With vdW-DF3-opt2, we obtain for In2GaAlAs4 (R3m) an atomic volume of 26 Å^3/atom.
With SevenNet-0+D3(BJ) (machine-learned potential), we obtain for Ag₂Au₂Br₃Cl₅ (P1) a ΔEf of -0.5 eV per atom.
With PBEsol, we obtain for Hf3Sn (Pm-3n) a density of states within about 0.2 eV of the Fermi energy of 1.212 states/eV per atom, a Hill-averaged shear modulus GH of 42.16 GPa, a Young's modulus (Voigt–Reuss–Hill average) of 113.1 GPa, a c11 of 232.0 GPa, a c12 of 61.74 GPa and a c44 of 25.23 GPa.
Calculations on Pb3CdS4 (Pmmm) with PBEsol yield a Hill-averaged shear modulus GH of 30.57 GPa, a Young's modulus (Voigt–Reuss–Hill average) of 79.05 GPa, a Poisson's ratio from the Hill-averaged bulk and shear moduli of 0.293, a longitudinal sound velocity vl (polycrystalline) of 3.758 km s⁻¹, a transverse elastic wave velocity in the polycrystal of 2.033 km s⁻¹ and an elastic-constant Debye temperature TD of 233.5 K.
With optB86b-vdW, we obtain for NiCu2Al (P4/mmm) an atomic volume of 12 Å^3/atom.
With LDA, we obtain for GaHfTa (P4/nmm) a density of states within about 0.2 eV of the Fermi energy of 0.724 states/eV per atom.
With HSE06, we obtain for CaGe₄Ir₄Sr (Cmmm) (+1.5% biaxial strain in the (001) plane) (remark: without LO-TO splitting) a top zone-centre optical mode of 254 cm⁻¹.
Calculations on Mo₂Se₂Te₄W (P3m1) (-2% biaxial strain in the (0001) plane) with rVV10 yield an atomic volume of 25 Å^3/atom.
As measured, Cs2TeBr6 (Fm-3m) has an optical gap of 2.2 eV (optical). With GLLB-SC, we obtain for Cs2TeBr6 (I4/mmm) a calculated Eg of 3.5 eV.
With PBEsol, we obtain for Ir₂Nb₃Ta₃ (Pmm2) an incompressibility of 251 GPa.
Calculations on MgMoN₂ (P6₃/mmc) (+1.5% biaxial strain in the (10-10) plane) with r²SCAN yield a static relative permittivity of 16.
Calculations on GdIr (P6₃/mmc) with PBEsol yield an incompressibility of 111 GPa.
Calculations on SnGe2Se6 (C2/c) with GLLB-SC yield a calculated lowest direct bandgap of 2.288 eV.
Calculations on lithium nitride (Pm3̄m) (+1.5% uniaxial strain along [001]) with PBEsol yield a strain energy per atom of 0.847 meV/atom and a tension-positive uniaxial stress of 1.597 GPa.
With AM05, we obtain for Ge₄SiSn₃ (Amm2) an atomic volume of 27 Å^3/atom.
Calculations on Cu₄GaLu (Cmmm) with LDA yield a ΔEf of -0.3 eV per atom.
With LDA, we obtain for Br₆Rb₃Y (R3̄) an atomic volume of 36 Å^3/atom.
With vdW-DF2, we obtain for ScMoFe4 (F-43m) (remark: doubtful: it includes the strain energy of another functional's geometry) a ΔEf of 0.0 eV per atom.
Calculations on TiV2Mn (Immm) with HSEsol yield a calculated Eg of 0.0 eV.
With PET-OMat-S (machine-learned potential), we obtain for BiIn₂LiS₂ (I4̄m2) a c44 of 18.39 GPa, a Poisson's ratio from the Hill-averaged bulk and shear moduli of 0.326, a longitudinal sound velocity vl (polycrystalline) of 3.075 km s⁻¹, a transverse elastic wave velocity in the polycrystal of 1.561 km s⁻¹ and an elastic-constant Debye temperature TD of 170.8 K.
When HfSiO4 (amorphous) at ambient pressure is measured, the band gap is 6.0 eV. With PBE0, we obtain for HfSiO4 (I41/amd) (at 20 GPa) a calculated Eg of 8.5 eV.
With r²SCAN+SOC, we obtain for GePb₄Sn₃ (Amm2) (-2.4% biaxial strain in the (010) plane) an atomic volume of 36 Å^3/atom.
With r²SCAN, we obtain for Cu₃Mg₂S₄Te (R3m) a ρ_calc of 3.928 g/cm³, an average nearest-neighbor distance of 2.340 Å, a unit-cell edge length a of 3.839 Å, a cell length c of 49.19 Å and a mean Cu-site bond distance (CN = 4) of 2.300 Å.
With r²SCAN, we obtain for MoNi (Pmma) a calculated Eg of 0.0 eV.
With r²SCAN, we obtain for NbP₂Sb₂Ti₃ (P3m1) a unit-cell edge length a of 3.658 Å, a cell length c of 12.56 Å, a ρ_calc of 6.184 g/cm³, an average nearest-neighbor distance of 2.542 Å, a shortest center-to-vertex distance in the P coordination polyhedron of 2.428 Å and a maximum first-shell P–neighbour separation r_max of 2.481 Å.
With LDA, we obtain for Ru2Rh4In5Ga (I4mm) a calculated Eg of 0.0 eV.
Calculations on rubidium hexafluorobromate (R3̄m) with r²SCAN yield a minimum optical phonon frequency ω_min at the Γ point (imaginary modes negative) of -39.49 cm⁻¹.
Calculations on F₆NO₂Pd (Cmmm) (at 1.5 GPa) with optB86b-vdW yield a density of states within about 0.2 eV of the Fermi energy of 0.640 states/eV per atom, a spin polarization near EF of -57.10 % and a maximum atom-resolved spin moment of 0.363 μB.
With HSE06, we obtain for MgHgBeS3 (Imm2) (-1.5% biaxial strain in the (001) plane) (remark: without LO-TO splitting) a top zone-centre optical mode of 552 cm⁻¹.
With r²SCAN, we obtain for Ga₅PSb₄ (R3m) (on the lattice of In5PSb4) an average nearest-neighbor distance of 2.729 Å and a mean Ga-site bond distance (CN = 4) of 2.786 Å.
With r²SCAN, we obtain for Ag₂O₆TeZr (R3) a conduction-band effective mass of 0.39 m_0.
Experimentally, GeO2 (rutile, P42/mnm) has a band gap of 4.68 eV (10 K, optical absorption). With LC-ωPBE, we obtain for GeO2 (I41/amd) a calculated lowest direct bandgap of 10.85 eV.